Simulation summary

We ran r²SCAN on Sn₃GaNb₅ (space group P6₃/mcm) and found that its E_f is -0.3 eV atom⁻¹.

When Tl₃SbO₄ (space group P2/c) is calculated with r2SCAN+rVV10, the E_f is -1.1 eV atom⁻¹.

When MgCu2-type Rh₂Ba is calculated with r²SCAN, the E_f is -0.1 eV atom⁻¹.

We ran GGA-PBE on InCdHgZr (space group Pmmm) and found that its E_f is -0.2 eV atom⁻¹.

We ran r2SCAN+D4 on WTeO6 (space group R-3) and found that its E_f is -1.6 eV atom⁻¹.

When CsLuO2 (space group Pna21) is calculated with r2SCAN+rVV10, the E_f is -2.9 eV atom⁻¹.

We ran r²SCAN on Ca2OsH6 (space group Fm-3m) and found that its E_f is -0.7 eV atom⁻¹.

When AlOs (space group Pm-3m) is calculated with GGA-PBE, the E_f is -0.4 eV atom⁻¹. In the lab, it shows a formation enthalpy of -0.399 eV/atom (powder, direct synthesis calorimetry).

When Sn₅Ni₃K (space group P6/mmm) is calculated with GGA-PBE, the E_f is -0.2 eV atom⁻¹.

We ran r2SCAN+rVV10 on CdPbI₄ (space group C2/m) and found that its E_f is -0.7 eV atom⁻¹.

When Co₂CaO₄ (space group Pmmn) is calculated with r²SCAN, the E_f is -1.9 eV atom⁻¹.

We ran r2SCAN+rVV10 on gadolinium oxychloride (space group Pmmn) and found that its E_f is -3.3 eV atom⁻¹. In experiments on GdOCl (P4/nmm), the formation enthalpy is -981.5 kJ/mol (solution calorimetry in 1.000 N HCl).

When WHf₃C₄ (space group Cmmm) is calculated with r²SCAN, the E_f is -0.8 eV atom⁻¹.

When SnPtMgNa (space group F-43m) is calculated with r²SCAN, the E_f is -0.5 eV atom⁻¹.

When Pt₂K (space group P6/mmm) is calculated with GGA-PBE, the E_f is 0.1 eV atom⁻¹.

We ran HSE06+D3 on NbSe₂I₂ (space group P-1) and found that its E_f is -0.7 eV atom⁻¹.

When Ru₂Mg₃La (space group P6/mmm) is calculated with r²SCAN, the E_f is 0.1 eV atom⁻¹.

When Pb₃Br₇ (space group C2/m) is calculated with r2SCAN+rVV10, the E_f is -0.9 eV atom⁻¹.

We ran GGA-PBE on Co2S (space group Fm-3m) and found that its E_f is -0.2 eV atom⁻¹.

When HfCs₂O₃ (space group Cmce) is calculated with HSE, the E_f is -2.4 eV atom⁻¹.

When ZrMg₃ (space group Fm-3m) is calculated with r²SCAN, the E_f is 0.1 eV atom⁻¹.

We ran r²SCAN on MgNaAsO₄ (space group Pnma) and found that its E_f is -2.1 eV atom⁻¹.

When chalcopyrite-type LiPN₂ is calculated with r²SCAN, the E_f is -1.0 eV atom⁻¹.

We ran GGA-PBEsol on 3C-silicon carbide (space group F-43m) and found that its E_f is -0.3 eV atom⁻¹. Measurements on it find a formation enthalpy of -65.3 kJ/mol, or -0.338 eV/atom (cubic, beta, 298.15 K).

We ran r²SCAN on Zn₄Pd₁₃Pr₆ (space group Im-3m) and found that its E_f is -0.8 eV atom⁻¹.

We ran r²SCAN on BeCdSiSe₄ (space group I-4) and found that its E_f is -0.7 eV atom⁻¹.

When FeVAs₂ (space group P2₁/m) is calculated with r²SCAN, the E_f is -0.3 eV atom⁻¹.

When PtIr₂Os₂ (space group R-3m) is calculated with GGA-PBEsol, the E_f is 0.1 eV atom⁻¹.

When Cs₂SiS₃ (space group C2/m) is calculated with r2SCAN+rVV10, the E_f is -1.4 eV atom⁻¹.

When Zn₂Ca (space group Imma) is calculated with r²SCAN, the E_f is -0.3 eV atom⁻¹. In the lab, it shows a formation enthalpy of -22.5 kcal/mol (298 K).

When Rh₄AcKAs₄ (space group Cmmm) is calculated with r2SCAN+rVV10, the E_f is -0.8 eV atom⁻¹.

When bismuth oxysulfide (space group Pnnm) is calculated with r2SCAN+D4, the E_f is -1.1 eV atom⁻¹.